Rb₂Fe₂Ge₂O₇ in Cm, No. 8 | PBE+U | average volume per atom 13.7 Å3/atom
MoSSe in P6̄m2, No. 187, -0.75% biaxial strain in the (0001) plane | PBE+D3(BJ) | directionally averaged hole effective mass (harmonic mean) 0.836 m₀ | total energy per atom referenced to zero strain 1.843 meV per atom | mean in-plane stress σ∥ (positive = tensile) -1.936 GPa
TiIrSi2 in P4/mmm | DFT (PBE) | bulk modulus B0 189 GPa
Fe₆ZnGe in P2/m, No. 10 | DFT (PBE) | Ge-site bond length averaged over the 14 nearest neighbours 2.702 angstrom
PbCdS₂ in P4/mmm, No. 123, at 6 GPa | CHGNet 0.3.0 (machine-learned potential) | average volume per atom 22.2 Å3/atom
ZnGeN₂ in P3m1, No. 156, +0.75% biaxial strain in the (0001) plane | PET-OMat-S+D3(BJ) (machine-learned potential) | average volume per atom 11.8 Å3/atom; vs experiment: unstrained ZnGeN2 (Pna21): volume 11.40 Å³/atom (diffraction)
Li₃Al₂Bi₂ in C2/m, No. 12, on the lattice of Li3Al2Sb2 | DFT (PBEsol) | density of states within about 0.2 eV of the Fermi energy 0.265 states/eV per atom
AuInSe2 in P3m1 | DFT (r2SCAN) (remark: doubtful: it includes the strain energy of another functional's geometry) | formation energy from the elements -0.33 eV/atom